Computed values

r2SCAN meta-GGA predicts that the (010) face of Al4AuPtBa2 in Amm2, #38 (8.5 Å thick) has a mean NN distance of 2.697 Å, a film thickness t from the outermost nuclear positions of 6.606 Å and a shortest nearest-neighbor distance of 2.474 Å.

r2SCAN meta-GGA predicts that the (010) face of Ni3TlO6 in C2/m, #12 (8.4 Å thick) has a mean NN distance of 1.923 Å, a film thickness t from the outermost nuclear positions of 6.881 Å and a shortest nearest-neighbor distance of 1.774 Å.

HSE06+D3(BJ) predicts that Fe3GeTe2 in P63/mmc, #194 has a largest atomic spin magnetic moment of 3.132 μB. Experiment gives Fe3GeTe2 (P63/mmc) an ordered moment of 1.625 μB (for Fe, saturation moment per Fe at 0 K).

DFT (PBEsol) predicts that a neutral Hf-on-Au antisite in AuPd2Hf in P4/mmm, #123 (relative to the pure elements, supercell of 32 atoms) has a formation energy of 0.48 eV.

optPBE-vdW gives Ta substituting for Sr in Sr2Pd3 in C2/c (1 in 12) (remark: doubtful: it includes the strain energy of another functional's geometry) a substitutional energy of 3.12 eV.

HSE06 hybrid DFT predicts that Mn substituting for Ni in Heusler LiNi2Ge in Fm-3m (1 in 16) (remark: doubtful: the cells may be in different spin or electronic states, so their differences needn't come from the stated change) has an electronic density of states near the Fermi level (within about 0.4 eV) of 0.191 states/eV per atom and a total spin magnetic moment of the cell of 14.45 μB.

r2SCAN meta-GGA predicts that a substitutional Nb impurity at the In site in zinc blende InAs in F-43m, #216 (Nb doping level: 12.5%) has a total spin magnetic moment of the cell of 1.969 μB and a largest atomic spin magnetic moment of 1.300 μB.

DFT (PBEsol) gives a neutral K-site vacancy in orthorhombic KCNS (relative to the pure elements, supercell of 32 atoms) a formation energy of 3.93 eV.

optPBE-vdW predicts that B2 GaCo has an electronic density of states near the Fermi level (within about 0.4 eV) of 0.625 states/eV per atom.

r2SCAN meta-GGA predicts that Ni7Ca3Si2 in C2/m, #12 has an electronic density of states near the Fermi level (within about 0.4 eV) of 0.531 states/eV per atom.

r2SCAN+SOC gives a substitutional Si impurity at the vanadium site (12-fold site) in V5Se4 in I4/m, #87 (site fraction 1/15) an electronic density of states near the Fermi level (within about 0.4 eV) of 0.550 states/eV per atom.

r2SCAN meta-GGA gives the (100) face of TaSiP in P4/nmm, #129 (6.8 Å thick) a mean NN distance of 2.483 Å, a film thickness t from the outermost nuclear positions of 5.252 Å and a shortest nearest-neighbor distance of 2.431 Å.

r2SCAN+rVV10 gives a substitutional Au impurity at the Mg site in Zn4HgMgTe6 in P3m1, #156 (site fraction 1/4) (remark: doubtful: the moment doesn't fit the electron count, so bands are partly filled on this k-mesh) a theoretical largest spacing between adjacent energy levels near the Fermi level of 1.016 eV and a theoretical energy separation between the highest filled and lowest empty states of 0.000 eV.

optB88-vdW gives the (100) face of AuHfN in I4/mmm, #139 (3.9 Å thick) a valence band maximum below the vacuum level of 4.85 eV.

HISS gives a substitutional Cd impurity at the Mg site in Pt6Mg2B in Fm-3m, #225 (site fraction 1/8) an electronic density of states near the Fermi level (within about 0.4 eV) of 0.343 states/eV per atom.

HSE06 hybrid DFT gives Ag substituting for Au in Mg3Au in P31m (1 in 18) an electronic density of states near the Fermi level (within about 0.4 eV) of 0.247 states/eV per atom.

optB88-vdW predicts that Ca4As7P in Cm has a theoretical VBM–CBM gap of 0.00 eV.

BEEF-vdW gives Se substituting for S in Cd5STe4 in I-4m2 (1 in 5) a theoretical largest spacing between adjacent energy levels near the Fermi level of 0.636 eV and a theoretical energy separation between the highest filled and lowest empty states of 0.636 eV.

PBEsol+D3 gives Se substituting for Br in BeBr2 in Ibam (5% Se) a total spin magnetic moment of the cell of 1 μB and a largest atomic spin magnetic moment of 0.348 μB.

r2SCAN meta-GGA gives a neutral Ag-on-Mg antisite in AgMgCsSe2 in C2/m, #12 (relative to the pure elements, supercell of 30 atoms) a formation energy of 3.31 eV.

r2SCAN meta-GGA gives the (100) face of FeHfP in Pnma, #62 (6.2 Å thick) a theoretical VBM–CBM gap of 0.00 eV.

r2SCAN meta-GGA gives ZnTlCl3 in C2/m, #12 a volume per atom of 28.0 Å³/atom.

r2SCAN+SOC gives P substituting for S (site 1 of 3) in WSn3S5Se3 in Cm (1 in 10) an electronic density of states near the Fermi level (within about 0.4 eV) of 0.315 states/eV per atom.

r2SCAN meta-GGA predicts that a neutral Na-on-Cd antisite in CdNa6Ge2 in C2/m, #12 (supercell size: 36 atoms) (remark: doubtful) has an electronic density of states near the Fermi level (within about 0.4 eV) of 0.262 states/eV per atom.

r2SCAN meta-GGA gives a neutral As-site vacancy (next to 3 Ga and 1 In) in Ga4In2P3As3 in P1, #1 (supercell size: 24 atoms) a theoretical energy separation between the highest filled and lowest empty states of 0.000 eV.

r2SCAN meta-GGA predicts that the (10-10) face of Al3MnY3Si2 in P-62m, #189 (5.9 Å thick) (remark: not the ground state; doubtful: it includes the strain energy of another functional's geometry) has a γ_surf of 1.41 J/m².

rev-vdW-DF2 predicts that a neutral Mo-on-Hf antisite in MoHfSb in I4/mmm, #139 (relative to the pure elements, supercell of 30 atoms) (remark: doubtful: it includes the strain energy of another functional's geometry) has a formation energy of 2.00 eV.

r2SCAN meta-GGA gives a substitutional Co impurity at the Pd site (4-fold site) in RhPd3Y2Ge4 in C222, #21 (site fraction 1/9) a substitutional energy of 0.61 eV.

SevenNet-0 (machine-learned potential) gives a substitutional In impurity at the Pd site (next to 8 Pd and 4 Sc) in Pd6ScLa in P4/mmm, #123 (site fraction 1/24) a substitutional energy of 0.03 eV.

BLYP gives NiV2Ta in Ama2, #40 (remark: doubtful: it includes the strain energy of another functional's geometry) a mixing enthalpy with respect to Pm-3n Ta3Ni and Pm-3n V3Ni of 25.39 meV/atom.

r2SCAN meta-GGA predicts that the (100) face of Ni6Pt2Fe in C2/m, #12 (7.7 Å thick) has a total magnetic moment per atom of 0.97 μB per atom.

r2SCAN+rVV10 gives WNbS3Se in P3m1, #156 an electronic density of states near the Fermi level (within about 0.4 eV) of 0.369 states/eV per atom.